At the HSE06 level, Al2 Cl2 Cu2 P1 Sb1 (space group C2, #5) shows a computed band gap of 2.05 eV.
According to MACE-MPA-0 (machine-learned potential), ordered Hf0.5Ti0.5N (space group C2/m, #12) has a volume per atom of 10.8 Å³ per atom.
At the PBEsol level, matlockite-type SrFCl (space group P4/nmm, #129) ((001) in-plane biaxial strain of +1.2%) shows a volume per atom of 19.5 Å³ per atom. When unstrained SrFCl (P4/nmm) is measured, the volume is 19.74 Å³/atom (diffraction).
According to revPBE, ordered ScIn0.5Ga0.5O3 (space group R3, #146) (-2% [0001] uniaxial strain) has a direction-averaged hole mass m_h (harmonic mean) of 1.496 mₑ.
At the PBEsol level, Li2TaNbO6 (space group R3) (at 8 GPa) shows a volume per atom of 9.9 Å³ per atom.
At the LDA level, a 2D slab of Bi2 Fe1 Se4 (in-plane strain: +3%, biaxial) shows a net magnetic moment μ of 0.56 μB/atom.
At the HSE06@PBE level, InAlSb2 (space group P-4m2) (at 8 GPa) shows a computed band gap of 1.27 eV.
At the PBE level, 1T-TiTe2 shows a volume per atom of 27.7 Å³ per atom. Experimentally, TiTe2 (P-3m1) has a volume of 26.76 Å³/atom (diffraction).
According to PBE, ordered Zn0.5Hg0.5Se0.5Te0.5 (space group P3m1, #156) (fixed CdHgSeTe cell) has an average nearest-neighbor distance of 2.744 Å and an average distance from the Zn site to its 4 nearest neighbors of 2.734 Å.
At the PET-OMAD-S+D3(BJ) (machine-learned potential) level, rock-salt NaBr (under 1.5 GPa) shows a volume per atom of 23.3 Å³ per atom. In experiments on NaBr (Fm-3m) at ambient pressure, the volume is 26.65 Å³/atom (305 K, diffraction).
At the PBEsol level, SrPbHfTiO6 (space group I-4) (-2% biaxial strain in the (100) plane) (remark: doubtful) shows a direction-averaged hole mass m_h (harmonic mean) of 1.229 mₑ.
At the PBEsol level, IrNi5Cu2Al8 (space group Cmmm) (+1.2% uniaxial strain along [100]) shows a distance from Ni to its farthest first-shell neighbor of 2.522 Å and a strain averaged over the two transverse directions of -0.531 %.
At the PBE+U level, As2 Co9 Gd1 (space group I41/amd, #141) shows a ΔH_f of -0.15 eV per atom.
At the PET-MAD-S 1.6 (machine-learned potential) level, 8H-ZnS (input structure: variant 1 in space group P63mc) shows a volume per atom of 19.6 Å³ per atom. When it is measured, the volume is 19.71 Å³/atom (8-layer polytype, diffraction).
According to LDA (VWN), Hg2 Mn1 Rh1 (space group Fm-3m, #225) (under 3 GPa) has an average DOS within approximately ±0.2 eV of the Fermi level of 0.649 states/eV per atom, an average v_F of 4.596 10⁵ m/s, a spin polarization near E_F of -24.15 % and a largest on-site spin moment of 3.675 Bohr magnetons.
At the r2SCAN+rVV10 level, Re1 S4 W1 (space group P21/m, #11) (under 6 GPa) shows a volume per atom of 16.8 Å³ per atom.